copper indium telluride (CuInTe2) in I-42d, No. 122 | HSEsol | computed minimum direct band gap: 1.05 eV | computed band gap with SOC: 0.79 eV | theoretical density: 6.11 g/cm3 | E_hull (compound itself excluded from the hull): -64 meV/atom [experiment: band gap 0.95 eV (chalcopyrite, 298 K), band gap 1.06 eV, density 6.1 g/cm³ (chalcopyrite)]
Cd2ZnTe3 in Imm2, temperature: 300, grain: 50 | DFT (r2SCAN) | r2SCAN-BTE phonon thermal conductivity at 300 K, maximised over all directions: 5.22 W m-1 K-1 | direction-averaged phonon thermal conductivity of the isotopically pure crystal at 300 K from the Boltzmann transport equation with r2SCAN: 5.02 W m-1 K-1 | Γ_4ph/Γ_total of heat-carrying phonons at 300 K (r2SCAN, BTE): 21.0 % | phonon MFP at 50% of cumulative κL at 300 K from the Boltzmann transport equation with r2SCAN: 143.9 nm | a-axis lattice thermal conductivity at 300 K (r2SCAN, phonon BTE): 5.22 W m-1 K-1 | κ_lat,b (300 K, BTE, r2SCAN): 4.69 W m-1 K-1